First-principles data

Task: estimate the PBE0 result for cubic SrTiO3 (Pm-3m).
Answer: theoretical energy band gap 4.07 eV
In the lab, SrTiO3 (Pm-3m) shows a band gap of 3.25 eV (perovskite, indirect).

Task: estimate the LDA result for the AgInS2(11-20) surface (R-3m, #166) (7.6 Å film) (remark: doubtful: it includes the strain energy of another functional's geometry).
Answer: surface energy σ 0.63 J/m^2

Task: estimate the LDA result for Zn_Ga (site 1 of 3) in GaAlN2 (Cm, #8) (1 in 9) (remark: doubtful: it includes the strain energy of another functional's geometry).
Answer: substitution energy 2.62 eV

Q: What does HSE06@PBE give for the (110) facet of zircon (ZrSiO4) (4.6 Å film)?
A: The conduction band minimum below the vacuum level is 3.00 eV.

Q: What does PBE+D3 give for the monoclinic GaAlO3(100) surface (17.5 Å film)?
A: The theoretical smallest direct gap is 3.175 eV.
Experimentally, GaAlO3 (alloy, R-3c) has a band gap of 6.45 eV (film, XPS energy-loss onset).

Task: estimate the rev-vdW-DF2 result for Cl_Se in WMoSeTe3 (P3m1, #156) (1 in 4).
Answer: substitution energy 0.57 eV

Q: What does PBEsol give for a slab model of the (0001) surface of Y2O3 (about 10 Å thick, with Sc for the outermost Y)?
A: The average nearest-neighbor distance is 2.108 Å, the thickness d from the bottommost to the topmost atom is 7.957 Å and the dNN between a substituted site and the rest of the film is 1.919 Å.

Q: What does PBE+D3(BJ) give for a sheet of BiSb3Te6 (Pm) (1 layer)?
A: The electron effective mass is 0.10 m0.

Q: What does r²SCAN give for Ru3Ir (P-3m1)?
A: The cell parameter a is 2.715 Å and the cell length c is 17.22 Å.

Task: estimate the PBEsol result for Ni_V in V2H (I41/amd, #141) (6.25% Ni).
Answer: mean density of states in a window of roughly ±0.4 eV centred on EF 0.663 states/eV per atom

Q: What does PBE give for ZnCdIn2Al2O8 (Imm2, #44)?
A: The average volume per atom is 12.1 Å^3/atom.

Task: estimate the SevenNet-l3i5 (machine-learned potential) result for the (100) surface of MoP2 (C2/m) (3.7 Å film).
Answer: surface energy σ 1.10 J/m^2